DFT results

orthorhombic Ge1 O5 W1 [Pmma], [100] axis strained by +1.5%, remaining dimensions unchanged / PBE (remark: doubtful) / DOS near EF (about ±0.4 eV) 0.167 states/eV per atom
Pb2HfTiO6 [P4/mmm] / PBEsol / harmonic average of the effective mass of holes over crystal directions 0.423 m_e
orthorhombic Al3 Pd5 [Pbam], +3% equibiaxial strain in (010) / MEAM (force field) (remark: doubtful: the cell's symmetry or starting geometry may have kept it from a lower structure) / elastic strain energy 35.99 meV atom⁻¹ / average in-plane normal stress (+ tensile, − compressive) 4.552 GPa
CuAu-type LiBi / r²SCAN / V/N 24 A^3/atom
triclinic ordered InSe0.5S0.5 [P-1] / MACE-MPA-0+D3(BJ) (machine-learned potential) / bulk modulus B0 43 GPa
trigonal C5 Pt1 Si5 Sn1 [P3m1], uniaxial strain ε = +1.6% along [1-100] / PBEsol / average transverse strain -0.322 %
monoclinic Cs2 Mo3 O12 V1 [C2] / PBE+U / cell parameter a 12.29 Å / b-axis length 7.585 Å / unit cell dimension c 7.170 Å / β (conventional cell) 122.5 degrees
tetragonal N2 O1 Zr2 [I4/mmm] / r²SCAN (remark: doubtful) / me* 0.37 m_e
ScTaMn4 [P-6m2] / PET-OMat-S (machine-learned potential) / ΔHf -0.2 eV/atom
tetragonal Ge5 Sn1 [I-4m2] / CHGNet 0.3.0 (machine-learned potential) (remark: doubtful: it relaxed to a cell whose proportions differ from the given one's by over 8%) / V/N 26 A^3/atom
Mo3 S1 Se5, 2D sheet / PBE / calculated VBM–CBM gap 1.5 eV
half-Heusler TiCoSb [F-43m], at 6 GPa / PBEsol / calculated lowest direct bandgap 1.895 eV
trigonal ordered Ga0.625Al0.375Se [P3m1], +2% equibiaxial strain in (0001) / PBE+D3(BJ) / harmonic average of the effective mass of holes over crystal directions 0.253 m_e / elastic strain energy 6.556 meV atom⁻¹ / average in-plane normal stress (+ tensile, − compressive) 2.076 GPa
L11 NiCu, -1.2% equibiaxial strain in (0001) / r²SCAN / average Fermi velocity 4.068 10⁵ m/s
HfTaNbC3 [P3m1] / MS2 (remark: doubtful: it includes the strain energy of another functional's geometry) / ΔHf -0.7 eV/atom
SrMgS2 [R-3m], -1% uniaxial strain along [11-20] / PET-MAD-S 1.6 (machine-learned potential) / V/N 22 A^3/atom
orthorhombic Ge2 Ni3 Si2 Zr2 [Cmce] / PBE / ΔHf -0.7 eV/atom
Nb3WC4 [Pm-3m] / MACE-MPA-0 (machine-learned potential) / ΔHf -0.4 eV/atom
orthorhombic silicon(IV) oxide (SiO2) [Pccn] / non-SCC DFTB (tight binding) / V/N 13 A^3/atom; vs experimental value: SiO2 (P3121): volume = 12.56 Å³/atom (diffraction)
AlPb2VO6 [Amm2] / PBEsol (remark: doubtful) / me* 0.96 m_e
orthorhombic As1 Cd1 Cl1 Sr1 [Pmm2] / PBEsol / ΔHf -1.1 eV/atom
hexagonal Ni1 Ru5 [P-6m2], same cell size and shape as Ru5Pt / PBE / DOS near EF (about ±0.2 eV) 1.045 states/eV per atom
tetragonal Al2 Ga1 Sb3 [I-4m2] / PBEsol / c44 37.36 GPa
Pu2C3-type diyttrium tricarbide, +0.75% equibiaxial strain in (001) / r²SCAN / DOS near EF (about ±0.4 eV) 0.334 states/eV per atom / elastic strain energy 1.323 meV atom⁻¹ / average in-plane normal stress (+ tensile, − compressive) 2.079 GPa